Calculated properties

With PBE, we obtain for a (11-20) slab of AgCo (space group P-6m2, #187) (6.8 Å thick) (remark: doubtful) a D(E) averaged from about 0.2 eV below to about 0.2 eV above EF of 1.151 states/eV per atom.
With SevenNet-0 (machine-learned potential), we obtain for Mg2Ge2AsP3 (space group C2, #5) a bulk elastic modulus of 59 GPa.
Calculations on the (11-20) surface of GaAlNAs (space group R3m) (5.4 Å film) with PBEsol (remark: doubtful: it includes the strain energy of another functional's geometry) yield a surface energy γ of 0.64 J/m^2.
Calculations on a two-dimensional (2D) nanosheet of 2H-NbS2 (space group P6_3/mmc, #194) (4L) with PBE+SOC yield a D(E) averaged from about 0.2 eV below to about 0.2 eV above EF of 0.852 states/eV per atom.
Experimentally, PbS (Fm-3m) has an electron affinity of 4.6 eV (300 K). Calculations on a (110) slab of galena (PbS) (space group Fm-3m, #225) (4.3 Å thick) with PW91 yield an electron affinity (EA) of 3.11 eV.
Calculations on a (11-20) slab of SnGeTe2 (space group R3m, #160) (4.3 Å thick) with PBEsol yield an avg. NN distance rNN of 2.832 angstrom, a vertical distance between the film's topmost and bottommost nuclei of 2.323 angstrom and a shortest interatomic contact of 2.761 angstrom.
As measured, SnCaO3 (Pnma) has an ionisation energy of 8.305 eV (film, 12 nm, in situ UPS). Calculations on a (001) slab of SnCaO3 (space group Pnma, #62) (5.6 Å thick) with LDA yield an ionization energy of 5.38 eV.
Calculations on a (001) slab of Cu5Mn (space group P2/m, #10) (12.7 Å thick) with PBE yield a D(E) averaged from about 0.2 eV below to about 0.2 eV above EF of 0.450 states/eV per atom, a spin polarisation near the Fermi level of -26.15 % and a highest spin magnetic moment among all atomic sites of 3.322 μ_B.
With PBE, we obtain for CSiO4 (space group C222_1, #20) an average electron effective mass of 0.57 m_0.
Calculations on Zr4Co7Ge6 (space group Im-3m) with PBE yield a lattice constant a of 7.881 angstrom.
With PBE, we obtain for Al2PAs (space group R-3m, #166) (remark: without LO-TO splitting) a highest phonon wavenumber at q = 0 (without LO–TO splitting) of 316 cm⁻¹.
With WC, we obtain for the (110) surface of InGa2P3 (space group Cmc21) (3.9 Å film) (remark: doubtful: it includes the strain energy of another functional's geometry) a surface energy γ of 0.59 J/m^2.
With GLLB-SC, we obtain for a two-dimensional (2D) nanosheet of PtSnS4 an average electron effective mass of 0.54 m_0.
With PET-OMAD-S+D3(BJ) (machine-learned potential), we obtain for a (10-10) slab of wurtzite MgTe (12.0 Å thick) a surface energy γ of 0.50 J/m^2.
Calculations on a (111) slab of antifluorite Mg2Ge (space group Fm-3m, #225) (14.7 Å thick) with SCAN (remark: doubtful: it includes the strain energy of another functional's geometry) yield a surface energy γ of 0.66 J/m^2.
Experimentally, SrO (Fm-3m) has an electron affinity of 1 eV. Calculations on a (001) slab of rock-salt SrO (space group Fm-3m, #225) (7.8 Å thick) with HSE06@PBE yield an electron affinity (EA) of 1.12 eV.